Simulation summary

With PBEsol+U, we obtain for MgZnIr4O8 (space group F-43m) (remark: doubtful) a directionally averaged hole effective mass (harmonic mean) of 5.001 m0.
Calculations on In2NSb (space group Cm, No. 8) (under uniaxial strain of -3.6% in the [100] direction) with DFT (LDA) (remark: doubtful: the average over energy may be far from the value at the Fermi level itself, and can even change the other way) yield a DOS within ~0.2 eV of EF of 0.186 states/eV per atom.
With DFT (LDA), we obtain for a two-dimensional (2D) nanosheet of Sn2ZrHfSe8 a conduction-band effective mass of 0.52 m0.
Calculations on SnTiS4 (space group P3m1, No. 156) with LDA+SOC yield a directionally averaged hole effective mass (harmonic mean) of 0.196 m0.
With DFT (PBE), we obtain for InBN2 (space group R3m, No. 160) (remark: doubtful) a lowest zone-center optical phonon frequency (negative if imaginary) of 106.2 1/cm and an orientationally averaged electronic relative permittivity εr,∞ of 8.314.
With Stillinger-Weber (force field), we obtain for Zn3CdSe3Te (space group Pmm2, No. 25) a cell volume per atom of 25.4 A^3/atom.
With PET-OMAD-S (machine-learned potential), we obtain for 8H-SiC (space group P63mc) a cell volume per atom of 10.3 A^3/atom. In experiments on it, the volume is 10.34 Å³/atom (8-layer polytype, diffraction).
Calculations on a sheet of HgSbSeS2 (+3.2% biaxial strain in its plane) with DFT (PBEsol) (remark: doubtful) yield a longest S–X distance (X = first-shell neighbor) of 2.782 Å.